| crystal | symmetry | functional | finite-temperature volume V at 300 K (DFT-PBEsol, vibrations included) [Å³ per atom] | observed |
|---|---|---|---|---|
| orthorhombic NiMo2B2 | - | PBEsol, at 300 K with vibrations | 10.18 | volume = 10.23 Å³/atom (diffraction) |
| tetragonal Mg2YbEr | P4/mmm, tetragonal | PBEsol, at 300 K with vibrations | 27.06 | - |
| hexagonal TaH2 | P63mc, hexagonal | PBEsol, at 300 K with vibrations | 7.70 | - |
| hexagonal Th5SiBi3 | P63/mcm, hexagonal | PBEsol, at 300 K with vibrations | 28.74 | - |
| monoclinic BeNi4B4 | C2/m, monoclinic | PBEsol, at 300 K with vibrations | 7.90 | - |
| D022 Al3Ti | - | PBEsol, at 300 K with vibrations | 15.76 | - |
| cubic Al3Ga4Ni3 | Im-3m, cubic | PBEsol, at 300 K with vibrations | 14.49 | - |
| Ho2BeO3(CO3) | R32 | PBEsol, at 300 K with vibrations | 12.15 | - |
| tetragonal Ag2TbSi2 | I4/mmm, tetragonal | PBEsol, at 300 K with vibrations | 18.10 | volume = 18.29 Å³/atom (diffraction) |
| monoclinic Er2Si2O7 | C2/m, monoclinic | PBEsol, at 300 K with vibrations | 12.75 | Er2Si2O7 (P21/c): volume = 12.69 Å³/atom (diffraction) |
| LaNi5P3 | Cmcm | PBEsol, at 300 K with vibrations | 13.29 | volume = 13.62 Å³/atom (diffraction) |
| rhombohedral Zr3Hf3N | R3, rhombohedral | PBEsol, at 300 K with vibrations | 19.56 | - |
| orthorhombic Na3YB2O6 | P212121, orthorhombic | PBEsol, at 300 K with vibrations | 12.44 | Na3YB2O6 (P21/c): volume = 12.17 Å³/atom (diffraction) |
| trigonal Ga3Pd2Li | P-3m1, trigonal | PBEsol, at 300 K with vibrations | 14.48 | - |
| cubic Tc2TiPa | Fm-3m, cubic | PBEsol, at 300 K with vibrations | 17.03 | - |
| SnNb2C MAX phase | - | PBEsol, at 300 K with vibrations | 15.68 | - |
| orthorhombic SnZr2Sc | Cmcm, orthorhombic | PBEsol, at 300 K with vibrations | 21.75 | - |
| trigonal Al5Si5C6N4 | P3m1, trigonal | PBEsol, at 300 K with vibrations | 10.66 | - |
| orthorhombic SnMoTi2 | Cmcm, orthorhombic | PBEsol, at 300 K with vibrations | 16.86 | - |
| orthorhombic Cd2Au4Ba | Pnnm, orthorhombic | PBEsol, at 300 K with vibrations | 22.30 | - |
| Pd3Cd4Ga | I4/mcm | PBEsol, at 300 K with vibrations | 17.63 | - |
| hexagonal NbB2 | P63/mmc, hexagonal | PBEsol, at 300 K with vibrations | 10.35 | - |
| Al9Si | P4/m | PBEsol, at 300 K with vibrations | 16.28 | - |
| hexagonal BaC6 | P6/mmm, hexagonal | PBEsol, at 300 K with vibrations | 12.26 | - |
| tetragonal TlTb | P4/mmm, tetragonal | PBEsol, at 300 K with vibrations | 26.40 | TlTb (Pm-3m): volume = 26.58 Å³/atom (diffraction) |
| PrOsIrB2 | Fdd2 | PBEsol, at 300 K with vibrations | 15.05 | - |
| Sc7P3 | P63mc | PBEsol, at 300 K with vibrations | 19.29 | - |
| tetragonal Hf2ScLiN4 | I-4m2, tetragonal | PBEsol, at 300 K with vibrations | 11.13 | - |
| hexagonal CuCaSb | P-62m, hexagonal | PBEsol, at 300 K with vibrations | 21.71 | CuCaSb (P63/mmc): volume = 23.29 Å³/atom (diffraction) |
| cubic AlAuZr | F-43m, cubic | PBEsol, at 300 K with vibrations | 20.54 | - |
| hexagonal CuYbAs | P63/mmc, hexagonal | PBEsol, at 300 K with vibrations | 18.59 | - |
| tetragonal TlHg2RuTm4 | P4/mmm, tetragonal | PBEsol, at 300 K with vibrations | 22.65 | - |